Computed values

sX-LDA predicts that PbCdSn2Se4 [Pmmm] (+1.12% shear strain between [100] and [010]) has a calculated energy band gap of 0.00 eV.
hybrid DFT (HSE06) predicts that trigonal Cs3F2Br [#164] ((10-10) in-plane biaxial strain of -1.5%) has a calculated minimum vertical band gap of 5.476 eV.
GFN1-xTB (tight binding) gives cubic Cu [#229] a mean atomic volume of 14.1 Å³/atom. Measurements on Cu (Fm-3m) find a volume of 11.49 Å³/atom (180 K, diffraction).
MACE-MPA-0 (machine-learned potential) predicts that Ca3Pd6SnPb2 [Immm] has a formation energy of -0.61 eV atom⁻¹.
optB88-vdW gives rhombohedral Ga4PAsSb2 [#160] (under 4.5 GPa pressure) a D(E) averaged from about 0.2 eV below to about 0.2 eV above EF of 0.030 states/eV per atom.
DFT (r2SCAN) predicts that tetragonal GaZn2PN4 [#82] has a mean atomic volume of 10.6 Å³/atom.
DFT (PBEsol) predicts that monoclinic Zn2CdTe3 [#9] ((001) in-plane biaxial strain of +1.5%) (remark: without LO-TO splitting) has a highest phonon wavenumber at q = 0 (without LO–TO splitting) of 176 1/cm.
WC predicts that TiAgGa [Amm2] (remark: doubtful: it includes the strain energy of another functional's geometry) has a formation energy of -0.24 eV atom⁻¹.
r²SCAN+SOC predicts that monoclinic ZrTe2S6 [#12] (remark: doubtful: it includes the strain energy of another functional's geometry) has a formation energy of -0.53 eV atom⁻¹.
DFT (r2SCAN) gives orthorhombic VLiMgO4 [#63] (under 5 GPa pressure) a mean atomic volume of 10.2 Å³/atom. In the lab, VLiMgO4 (Cmcm) at ambient pressure shows a volume of 10.80 Å³/atom (293 K, diffraction).
SCAN+rVV10 predicts that orthorhombic CdCs2Se2 [#72] has an electron band mass of 0.27 mₑ.
RPA@r²SCAN predicts that rhombohedral AlRbC2O6 [#148] has a formation energy of -2.10 eV atom⁻¹.
r²SCAN+SOC gives tetragonal Pd2WTa [#99] a mean atomic volume of 15.9 Å³/atom.
DFT (LDA) gives tetragonal Ga2AgHf [#123] a mean atomic volume of 16.3 Å³/atom.
hybrid DFT (HSE06) predicts that orthorhombic InScY2N4 [#65] (uniaxially strained by -3% along [010], zero transverse strain) has a calculated minimum vertical band gap of 1.800 eV, an energy difference ΔE with respect to the unstrained lattice of 13.36 meV atom⁻¹ and a uniaxial normal stress (compression negative) of -11.06 GPa.
MS2 predicts that orthorhombic AlY2Si2 [#71] ((001) in-plane biaxial strain of +0.5%) has a D(E) averaged from about 0.2 eV below to about 0.2 eV above EF of 0.457 states/eV per atom.
HISS predicts that zircon-type ScVO4 [I41/amd] has a lowest zone-center optical phonon frequency (negative if imaginary) of 121.0 1/cm.
DFT (PBEsol) predicts that orthorhombic Cr3V [#71] has an isotropic aggregate VS of 3.876 km/s and an elastic-constant Debye temperature TD of 571.6 K.
MACE-MPA-0 (machine-learned potential) gives orthorhombic PtRhLu [#74] (remark: without LO-TO splitting) a highest phonon wavenumber at q = 0 (without LO–TO splitting) of 251 1/cm.
MACE-MPA-0 (machine-learned potential) predicts that tetragonal Y2LaO4I [#123] has a mean atomic volume of 19.4 Å³/atom.
DFT (PBEsol) gives Ti4TaCu3 [P4/mmm] a lowest zone-center optical phonon frequency (negative if imaginary) of 58.99 1/cm.
optB88-vdW gives In3AlNAs3 [Cm] a D(E) averaged from about 0.2 eV below to about 0.2 eV above EF of 0.111 states/eV per atom.
r²SCAN+D4 gives orthorhombic BiSbO3 [#33] a one-third of the trace of the high-frequency dielectric tensor of 4.938 and a n∞ (orientational average) of 2.222.
hybrid DFT (HSE06) gives orthorhombic Ag3Cu2 [#71] (lattice parameters set to Au2Ag3 values) a calculated energy band gap of 0.00 eV.
hybrid DFT (HSE06) gives rhombohedral MoB3 [#166] ((0001) in-plane biaxial strain of +0.8%) a lowest zone-center optical phonon frequency (negative if imaginary) of 262.5 1/cm.
DFT (LDA) gives orthorhombic Al2ZnNiIr2Ti3 [#38] a mean atomic volume of 14.0 Å³/atom.
LDA+U predicts that CuAl2Se3Br [Cm] has an electron band mass of 0.18 mₑ.
hybrid DFT (HSE06) gives trigonal ordered ZnS0.5Te0.5 [#156] (+3% [11-20] uniaxial strain) an average transverse strain of -0.829 %.
hybrid DFT (HSE06) predicts that orthorhombic Ta2ZrC2 [#71] has a lowest zone-center optical phonon frequency (negative if imaginary) of 158.7 1/cm.
hybrid DFT (HSE06) gives A15 Nb3Te a calculated energy band gap of 0.00 eV. In the lab, Nb3Te (Pm-3n) shows a band gap of 0 eV (A15, a metal, no gap).
DFT (PBEsol) predicts that rhombohedral CrCoF6 [#148] (remark: not the ground state) has a mean atomic volume of 12.0 Å³/atom.
DFT (PBEsol) gives orthorhombic InTi3 [#59] a resistivity ρ at 300 K of 72.7 micro-ohm cm.